Al$_2$AsIn$_2$PSb$_2$ (Fmm2), +2% uniaxial strain along [100]
functional: PET-OMat-S (machine-learned potential)
remark: without LO-TO splitting
highest Γ-point phonon frequency: 335 cm^-1

HfPd$_2$Ti$_3$ (P4mm)
functional: PBEsol
remark: without LO-TO splitting
highest Γ-point phonon frequency: 300 cm^-1

Ni$_3$O$_6$Pt (R3), +3% biaxial strain in the (0001) plane
functional: MACE-MPA-0 (machine-learned potential)
remark: without LO-TO splitting
highest Γ-point phonon frequency: 540 cm^-1

Nb3Pd (Pm-3n), on the lattice of V3Pd
functional: HSE06
remark: doubtful: the k-mesh, or the interpolation on it, may be too coarse; without LO-TO splitting
highest Γ-point phonon frequency: 322 cm^-1

AlGa$_3$Ge$_2$Rb$_4$Si$_2$ (Imm2), +2.4% uniaxial strain along [001]
functional: PBEsol
remark: without LO-TO splitting
highest Γ-point phonon frequency: 417 cm^-1

AlIn$_3$S$_6$ (Cm), at 6 GPa
functional: r2SCAN+D3(BJ)
remark: without LO-TO splitting
highest Γ-point phonon frequency: 564 cm^-1

wurtzite ZnO (P63mc), +4.5% shear strain between [1-100] and [11-20]
functional: BLYP
remark: without LO-TO splitting
highest Γ-point phonon frequency: 514 cm^-1
experimental value: ZnO (P63mc): highest zone-centre phonon 552 cm⁻¹ (the silent B1 mode, at 10 K, by inelastic neutron scattering, on a single crystal)

Se$_2$Te (C2)
functional: optB86b-vdW
remark: doubtful: it relaxed to a cell whose proportions differ from the given one's by over 8%; without LO-TO splitting
highest Γ-point phonon frequency: 170 cm^-1

Br$_4$Cs$_2$I$_2$MgSr (I4/mmm), on the lattice of Cs2CaMgI2Br4
functional: PBEsol
remark: without LO-TO splitting
highest Γ-point phonon frequency: 263 cm^-1

tetragonal Fe2B (I4/mcm)
functional: r2SCAN
remark: without LO-TO splitting
highest Γ-point phonon frequency: 577 cm^-1

Ru$_6$TaW (P-6m2)
functional: PBEsol
remark: without LO-TO splitting
highest Γ-point phonon frequency: 240 cm^-1

AsLa$_2$Pd$_2$Sn (P-6m2)
functional: PET-OMAD-S (machine-learned potential)
remark: without LO-TO splitting
highest Γ-point phonon frequency: 208 cm^-1

In$_2$Sb (P6$_3$/mmc), on the lattice of In2Bi
functional: HSE06
remark: without LO-TO splitting
highest Γ-point phonon frequency: 98 cm^-1

AlCoIrTi (F-43m), at 4 GPa
functional: PBEsol
remark: without LO-TO splitting
highest Γ-point phonon frequency: 341 cm^-1

Ti2TaZrN4 (I4/mmm)
functional: MACE-MPA-0 (machine-learned potential)
remark: without LO-TO splitting
highest Γ-point phonon frequency: 578 cm^-1

Pd2Ni (I4/mmm), +1% uniaxial strain along [001]
functional: r2SCAN
remark: without LO-TO splitting
highest Γ-point phonon frequency: 235 cm^-1

Pd$_2$Zn$_3$Zr (P4mm)
functional: MACE-MPA-0 (machine-learned potential)
remark: without LO-TO splitting
highest Γ-point phonon frequency: 161 cm^-1

SrPdAuSi2 (I-4m2), +1.2% uniaxial strain along [110]
functional: MACE-MPA-0 (machine-learned potential)
remark: without LO-TO splitting
highest Γ-point phonon frequency: 314 cm^-1

AlAsIn$_2$P$_2$ (P3m1)
functional: PET-MAD-S 1.6 (machine-learned potential)
remark: without LO-TO splitting
highest Γ-point phonon frequency: 421 cm^-1

Ag$_7$P (Fm-3m)
functional: GFN1-xTB (tight binding)
remark: without LO-TO splitting
highest Γ-point phonon frequency: 187 cm^-1

Ti6N (P-31m), +1.5% biaxial strain in the (0001) plane, other dimensions held
functional: PET-OMat-S (machine-learned potential)
remark: without LO-TO splitting
highest Γ-point phonon frequency: 526 cm^-1

Nb$_4$Rh$_4$SbSn$_3$ (P-43m), +1% biaxial strain in the (111) plane
functional: r2SCAN
remark: without LO-TO splitting
highest Γ-point phonon frequency: 219 cm^-1

Mo$_2$S$_5$TeW (P3m1), +0.5% biaxial strain in the (0001) plane
functional: GFN1-xTB (tight binding)
remark: doubtful: it relaxed to a cell whose proportions differ from the given one's by over 8%; without LO-TO splitting
highest Γ-point phonon frequency: 442 cm^-1

Cs3KLi2P2 (Pm)
functional: r2SCAN
remark: without LO-TO splitting
highest Γ-point phonon frequency: 512 cm^-1

PbWO4 (Cmcm)
functional: PET-MAD-S 1.6 (machine-learned potential)
remark: without LO-TO splitting
highest Γ-point phonon frequency: 856 cm^-1
experimental value: PbWO4 (scheelite, I41/a): highest zone-centre phonon 905 cm⁻¹ (single crystal, Raman, Ag mode)

S$_2$Si (Pnnm)
functional: PBEsol
remark: without LO-TO splitting
highest Γ-point phonon frequency: 507 cm^-1
experimental value: S2Si (bulk chain structure of edge-sharing tetrahedra, Ibam): highest zone-centre phonon 630 cm⁻¹ (Raman)

PPbSr (P4/nmm)
functional: MACE-MPA-0 (machine-learned potential)
remark: without LO-TO splitting
highest Γ-point phonon frequency: 286 cm^-1

NaMgBN2 (I-4m2), -1.5% uniaxial strain along [001]
functional: PBEsol
remark: without LO-TO splitting
highest Γ-point phonon frequency: 1688 cm^-1

WNbMo3 (R3m)
functional: HSE06
remark: without LO-TO splitting
highest Γ-point phonon frequency: 256 cm^-1

CoSi (Pnma), +0.5% uniaxial strain along [010]
functional: PBEsol
remark: without LO-TO splitting
highest Γ-point phonon frequency: 464 cm^-1
experimental value: unstrained CoSi (B20 cubic, P213): highest zone-centre phonon 423.4 cm⁻¹ (single crystal, 40 K, inelastic neutron scattering)

CMo$_2$P (P6$_3$/mmc)
functional: PBEsol
remark: without LO-TO splitting
highest Γ-point phonon frequency: 609 cm^-1

Pt2Si (I4/mmm), +2% uniaxial strain along [001]
functional: MACE-MPA-0 (machine-learned potential)
remark: without LO-TO splitting
highest Γ-point phonon frequency: 308 cm^-1